Simulation summary

rhombohedral MnTl3LiCl6 (space group R-3m) by r2SCAN+U+rVV10 => volume per atom 27.3 Å³ per atom
monoclinic CoK2Br4 (space group P2_1/m) by r²SCAN => volume per atom 33.3 Å³ per atom
KBaFe2O3N (space group P-1) by r²SCAN => volume per atom 16.1 Å³ per atom
orthorhombic IrHfSi (space group Pnma) by PBE => volume per atom 15.9 Å³ per atom
rhombohedral Cr2BaK2O8 (space group R-3m) by r²SCAN => volume per atom 15.5 Å³ per atom
zircon-type ScVO4 (space group I41/amd) by r2SCAN+rVV10 => volume per atom 11.6 Å³ per atom; vs measured: volume 11.79 Å³/atom (296 K, diffraction)
InAgCs2Cl6 double perovskite (space group Fm-3m) by r2SCAN+rVV10 => volume per atom 28.3 Å³ per atom; vs measured: volume 28.68 Å³/atom (213 K, diffraction)
trigonal Y2CBr2 (space group P-3m1) by r2SCAN+rVV10 => volume per atom 23.7 Å³ per atom
monoclinic Cr2CaO6 (space group C2/c) by r2SCAN+rVV10 => volume per atom 11.1 Å³ per atom
tetragonal CuPaPO (space group P4/nmm) by r²SCAN => volume per atom 14.8 Å³ per atom
La3MnAs3O (space group R3m) by r²SCAN => volume per atom 24.8 Å³ per atom
orthorhombic Al11Ni11Ti10Li7 (space group Pmm2) by r²SCAN => volume per atom 13.1 Å³ per atom
triclinic Hg6O3Br (space group P-1) by r2SCAN+D4 => volume per atom 23.4 Å³ per atom
tetragonal Nb2Gd3N6 (space group I4/mmm) by r²SCAN => volume per atom 14.0 Å³ per atom
c-Zr3N4 (space group I-43d) by PBE => volume per atom 11.1 Å³ per atom; vs measured: volume 10.94 Å³/atom (diffraction)
monoclinic Fe2Na3SbO6 (space group C2/m) by PBE => volume per atom 11.7 Å³ per atom; vs measured: volume 11.28 Å³/atom (298 K, diffraction)
trigonal Be2BC (space group P-3m1) by r²SCAN => volume per atom 6.6 Å³ per atom
hexagonal CrCsI3 (space group P6_3/mmc) by r²SCAN => volume per atom 39.2 Å³ per atom
tetragonal NbOF3 (space group P-42_1m) by r2SCAN+rVV10 => volume per atom 13.2 Å³ per atom
monoclinic MnSbF8 (space group C2/c) by r2SCAN+U+rVV10 => volume per atom 12.8 Å³ per atom
rhombohedral Co17Gd2 (space group R-3m) by r²SCAN => volume per atom 12.7 Å³ per atom; vs measured: volume 13.01 Å³/atom (diffraction)
tetragonal Zn4BaSiP2 (space group P4/mmm) by r²SCAN => volume per atom 19.6 Å³ per atom
CrVO4-type TiPO4 (space group Cmcm) by HSE06 => volume per atom 11.3 Å³ per atom; vs measured: volume 11.09 Å³/atom (diffraction)
cubic Ru2MnTe (space group Fm-3m) by r²SCAN => volume per atom 15.2 Å³ per atom